Calculations on trigonal SrCdSbH (P3m1, trigonal) with r²SCAN+rVV10 yield a net magnetic moment of 0.00 μB per atom.
Calculations on PbHoCuSe3 (Pnma) with r2SCAN meta-GGA (remark: 4f moments left out) yield a net magnetic moment of 0.00 μB per atom.
With r²SCAN+rVV10, we obtain for rhombohedral CdAl4As4Se (R3m, rhombohedral) a net magnetic moment of 0.00 μB per atom.
Calculations on tetragonal Nb2WB2 (P4/mbm, tetragonal) with r2SCAN meta-GGA yield a net magnetic moment of 0.00 μB per atom.
Calculations on tetragonal ThAu2Si2 (I4/mmm, tetragonal) with r2SCAN meta-GGA yield a net magnetic moment of 0.00 μB per atom.
Calculations on double perovskite LiLa2MoO6 with r²SCANh (remark: the magnetic order is undecided) yield a net magnetic moment of 0.10 μB per atom.
Calculations on tetragonal Fe5Ga2Si (I4/mmm, tetragonal) with r2SCAN meta-GGA yield a net magnetic moment of 0.00 μB per atom.
Calculations on orthorhombic La2Cu3In5 (Ibam, orthorhombic) with r2SCAN meta-GGA yield a net magnetic moment of 0.00 μB per atom.
With HSEsol, we obtain for Zn16Si16Sb31N (C2) a net magnetic moment of 0.00 μB per atom.
Calculations on LaPtSbO6 (P312) with r2SCAN meta-GGA yield a net magnetic moment of 0.00 μB per atom.
Calculations on Mg3HfCu8 (P3m1) with revTPSS yield a net magnetic moment of 0.00 μB per atom.
With r2SCAN meta-GGA, we obtain for cubic ScNbRu2 (Fm-3m, cubic) a net magnetic moment of 0.00 μB per atom.
Calculations on tetragonal SmBi2O4Cl (P4/mmm, tetragonal) with r2SCAN meta-GGA (remark: 4f moments left out) yield a net magnetic moment of 0.00 μB per atom.
Calculations on tetragonal Ba3Y2O6 (I4/mmm, tetragonal) with HSE06 hybrid DFT yield a net magnetic moment of 0.00 μB per atom.
With r²SCAN+rVV10, we obtain for monoclinic Bi3AsSe3 (P21/m, monoclinic) a net magnetic moment of 0.00 μB per atom.
Calculations on orthorhombic GdV2O4 (Pnma, orthorhombic) with HSE06 hybrid DFT yield a net magnetic moment of 0.00 μB per atom.
With r2SCAN meta-GGA, we obtain for orthorhombic Ba2PtO3 (Immm, orthorhombic) a net magnetic moment of 0.00 μB per atom.
Calculations on monoclinic InSn4Bi (C2/m, monoclinic) with r²SCAN+rVV10 yield a net magnetic moment of 0.00 μB per atom.
Calculations on trigonal Cr3TiTe8 (P-3m1, trigonal) with r²SCAN+rVV10 yield a net magnetic moment of 0.64 μB per atom.
Calculations on tetragonal La3Si (P42/n, tetragonal) with GGA-PBEsol yield a net magnetic moment of 0.00 μB per atom.
Calculations on tetragonal MgHg2Cd2Te5 (I-4m2, tetragonal) with HSEsol yield a net magnetic moment of 0.00 μB per atom.
Calculations on orthorhombic Zn2GaO2N (Cmc21, orthorhombic) with B3LYP yield a net magnetic moment of 0.00 μB per atom.
Calculations on monoclinic BaV4O9 (P2/c, monoclinic) with HSE06 hybrid DFT (remark: the magnetic order is undecided) yield a net magnetic moment of 0.00 μB per atom.
Calculations on tetragonal SrAu2O4 (I41/a, tetragonal) with r2SCAN meta-GGA yield a net magnetic moment of 0.00 μB per atom.
Calculations on orthorhombic MgBe2Te3 (Cmc21, orthorhombic) with vdW-DF3-opt2 yield a net magnetic moment of 0.00 μB per atom.
With r²SCAN+rVV10, we obtain for orthorhombic PbSc3Te2 (Immm, orthorhombic) a net magnetic moment of 0.00 μB per atom.
Experimentally, AgVP2Se6 (C2) has a saturation moment per atom of 0.15 μB (isothermal magnetization). With r²SCAN+rVV10, we obtain for AgVP2Se6 (P1) a net magnetic moment of 0.20 μB per atom.
Calculations on hexagonal Sc5Rh2 (P63/mmc, hexagonal) with r2SCAN meta-GGA yield a net magnetic moment of 0.19 μB per atom.
With rev-vdW-DF2, we obtain for tetradymite-type Sb2Te2Se a net magnetic moment of 0.00 μB per atom.
With r²SCAN+rVV10, we obtain for orthorhombic Li2Tl2SnTe4 (Ibam, orthorhombic) a net magnetic moment of 0.00 μB per atom.
With r²SCAN+rVV10, we obtain for monoclinic BiIn3Te3 (Cm, monoclinic) a net magnetic moment of 0.00 μB per atom.
With r²SCAN+rVV10, we obtain for LaSc2Te4 (Cmcm) a net magnetic moment of 0.00 μB per atom.